Simulation summary

Crystal	Space group	Method	Remark	E_form [eV/atom]	experiment
intermetallic Mn2Fe3Pt3	R-3m	vdW-DF2	not the ground state; doubtful: it includes the strain energy of another functional's geometry	0.12	-
calcium zinc nitride Ca6Zn2N	Fm-3m	r²SCAN	-	-0.37	-
intermetallic La2Zn17	R-3m	r²SCAN	doubtful: it includes the strain energy of another functional's geometry	-0.29	formation enthalpy = -473 kJ/mol (give or take 0.036, at 298 K, by solution calorimetry in tin)
CSe2V6	C2/m	GGA-PBEsol	-	-0.46	-
Ti8NiCu3	P4/mmm	PET-OMat-S (machine-learned potential)	-	-0.17	-
TiMo2Si2C5	P3m1	OFR2	-	0.04	-
intermetallic Hf2Co7	C2/m	HSE06	doubtful: it relaxed to a cell whose proportions differ from the given one's by over 8%	-0.32	-
GeO8Pb5	P-1	LAK	doubtful: it includes the strain energy of another functional's geometry	-1.44	-
intermetallic TiAu6In	C2/m	PET-OMAD-S (machine-learned potential)	-	-0.23	-
intermetallic MnCo2Al4	R-3m	HSE06	doubtful: it includes the strain energy of another functional's geometry	-0.27	-
ordered Hf0.75Ti0.25O2	P-4m2	SCAN	doubtful: it includes the strain energy of another functional's geometry	-3.70	-
vanadium palladium gold sulfide V2PdAuS4	P312	GGA-PBEsol	-	-0.80	-